Computed values

Compound & Space group & System & expt. & Functional & Remark & Result \\
\hline
ZnMnSi$_2$O$_6$ & No. 15 & - & - & r2SCAN+U & - & atomic volume 12 Å³ per atom \\
NaCaMnO$_4$ & No. 43 & - & - & r2SCAN+U & - & formation energy per atom -2.2 eV/atom \\
As2P2Te & P21 & - & - & r²SCAN & - & formation energy per atom 0.0 eV/atom \\
BaNiPdAs$_2$ & No. 139 & - & - & r²SCAN & - & formation energy per atom -0.8 eV/atom \\
GdZn$_2$ & No. 74 & - & - & r²SCAN & - & maximum local magnetic moment 7.24 μ_B; magnetization 1.50 T; spin polarization ratio at the Fermi energy (absolute value) 12 %; energy of the lowest non-ferromagnetic order relative to the ferromagnetic state 18 meV per magnetic atom \\
CoCr$_3$O$_6$ & No. 148 & transition: Néel & - & r2SCAN+U fit to orders, mean field & - & molecular-field Néel point (fit to ordered spin states) 290 K \\
ScNbNi$_2$Sn$_2$ & No. 160 & - & - & r²SCAN & - & formation energy per atom -0.5 eV/atom \\
NaLiB2O4 & P21/c & - & - & HSE & - & theoretical energy gap 7.1 eV \\
TlAuTe$_2$ & No. 127 & - & - & r2SCAN+rVV10 & - & bulk modulus B 28 GPa \\
ScAlCO & No. 186 & - & - & r2SCAN+D4 & - & magnetization M 0.0 Bohr magnetons per atom \\
Ra2CdWO6 & #121 & - & - & r2SCANh & - & theoretical energy gap 2.9 eV \\
CsGeF5 & C2221 & - & - & GGA-PBE & - & magnetization M 0.0 Bohr magnetons per atom \\
CrOCl & Pmmn & - & density = 3.5 g/cm³ & r²SCAN & - & D$_{calc}$ 3.47 g/cm³; formation energy ΔE$_{cp}$ relative to the most competing phases 19 meV/atom; cohesive energy E$_c$ 4.56 eV/atom \\
FeWCl$_6$ & No. 15 & - & - & r2SCAN+U+rVV10 & the magnetic order is undecided & maximum local magnetic moment 3.58 μ_B; magnetization 0.12 T; energy of the lowest non-ferromagnetic order relative to the ferromagnetic state -9 meV per magnetic atom \\
NaLi$_5$O$_3$ & No. 38 & - & - & HSE & - & theoretical energy gap 5.6 eV \\
KPF$_6$ & No. 176 & - & KPF6 (α, cubic, Pa-3): density = 2.591 g/cm³ & r²SCAN & - & D$_{calc}$ 2.74 g/cm³; formation energy ΔE$_{cp}$ relative to the most competing phases 14 meV/atom; cohesive energy E$_c$ 4.20 eV/atom \\
LiSrNiF$_6$ & No. 9 & - & - & r2SCAN+U & the magnetic order is undecided & maximum local magnetic moment 0.90 μ_B; magnetization 0.10 T; energy of the lowest non-ferromagnetic order relative to the ferromagnetic state 0.0 meV per magnetic atom \\
CsSn$_2$Cl$_5$ & No. 140 & - & - & GGA-PBEsol & - & theoretical minimum direct band gap 3.05 eV \\
LiIO$_4$ & No. 13 & - & - & r²SCAN & - & theoretical energy gap 2.1 eV \\
Cs$_3$FeO$_3$ & No. 11 & - & - & r2SCAN+rVV10 & - & atomic volume 26 Å³ per atom \\
Ba$_2$LuBiO$_6$ & No. 148 & - & - & GGA-PBE & - & D$_{calc}$ 7.87 g/cm³; formation energy ΔE$_{cp}$ relative to the most competing phases -80 meV/atom; cohesive energy E$_c$ 5.33 eV/atom \\
RbCu$_3$Br$_4$ & No. 3 & - & - & r2SCAN+rVV10 & - & atomic volume 27 Å³ per atom \\
Cs$_3$LiBSe$_4$ & No. 2 & - & - & GGA-PBE & - & atomic volume 38 Å³ per atom \\
Li$_4$FeNiSi$_6$ & No. 164 & spin polarization neglected & - & r²SCAN & - & D$_{calc}$ 3.26 g/cm³; cohesive energy E$_c$ 3.89 eV/atom; electronic density of states at the Fermi level N(E$_F$) 0.382 per eV per atom \\
Ta$_2$NbPN & No. 63 & - & - & r²SCAN & - & bulk modulus B 267 GPa \\
AgBiTe$_2$ & No. 62 & - & AgBiTe2 (P-3m1): volume = 29.89 Å³/atom (diffraction) & GGA-PBEsol & - & atomic volume 32 Å³ per atom \\
RbBe2AlF8 & P-3 & - & - & r²SCAN & - & formation energy per atom -3.6 eV/atom \\
Sr8Fe2O7N2 & C2/m & - & - & r2SCAN+rVV10 & - & atomic volume 16 Å³ per atom \\
ZnCN2 & I-42d & - & - & HSE & - & theoretical minimum direct band gap 5.30 eV \\
MgMnTiVO6 & P1 & - & - & r²SCAN & - & formation energy per atom -2.8 eV/atom \\
VBr$_3$ & No. 193 & - & - & r2SCAN+U+rVV10 & - & atomic volume 28 Å³ per atom \\
Rb$_2$LuInBr$_6$ & No. 7 & - & - & r2SCAN+rVV10 & - & D$_{calc}$ 4.35 g/cm³; formation energy ΔE$_{cp}$ relative to the most competing phases 24 meV/atom; cohesive energy E$_c$ 3.56 eV/atom \\